HfO2 in Fm-3m, cubic, lattice fixed to that of CeO2; DFT-LDA; Poisson's ratio from the Hill-averaged bulk and shear moduli: 0.261; vs experiment: unstrained HfO2 (phase not stated): Poisson's ratio 0.25 (bulk value)
Al3NAs2 in I-4m2, tetragonal; PBE+D3(BJ); V/N: 18 Å³/atom
Sc3BSn in Pm-3m, cubic, lattice fixed to that of Sc3BPb; HSE06 hybrid DFT; theoretical electronic band gap: 0.0 eV
ordered Ge0.75Si1.25C in Pm, monoclinic, (100) plane strained biaxially by +1.6%; r2SCAN meta-GGA; DOS near EF (about ±0.4 eV): 0.152 states/eV per atom; average of the two in-plane principal stresses (tension taken as positive): 3.127 GPa
ordered Hf0.5Ti0.5CuGe in I4mm, tetragonal, (110) plane strained biaxially by +3.6%; SevenNet-0 (machine-learned potential); V/N: 16 Å³/atom
WZrC in P3m1, trigonal, -2.25% biaxial strain in (11-20), no Poisson relaxation; MS2; theoretical electronic band gap: 0.0 eV
Si3Fe in Fm-3m; MACE-MPA-0 (machine-learned potential) (remark: without LO-TO splitting); highest-frequency Γ mode without LO–TO splitting: 299 cm⁻¹
WN in P6_3/mmc, hexagonal; MACE-MPA-0 (machine-learned potential); V/N: 10 Å³/atom; vs experiment: WN (P-6m2): volume 10.23 Å³/atom (diffraction)
SnSi2CGe2 in P3m1, trigonal; DFT (PBEsol); V/N: 19 Å³/atom
Li2SrSnS4 in I-42m, at 3 GPa; DFT (PBEsol); lowest zone-centre optic mode frequency (negative when imaginary): 98.08 cm⁻¹; average electronic part of the relative permittivity: 5.636; direction-averaged n(0): 2.374; birefringence Δn (ne − no): -0.057
ReMo3S8 in Pmm2, orthorhombic; DFT-LDA; DOS near EF (about ±0.4 eV): 0.277 states/eV per atom
In2O3 in P-3m1, trigonal; DFT (PBE); effective mass of electrons: 0.13 mₑ; vs experiment: In2O3 (Ia-3): electron mass 0.3 m_e (density-of-states)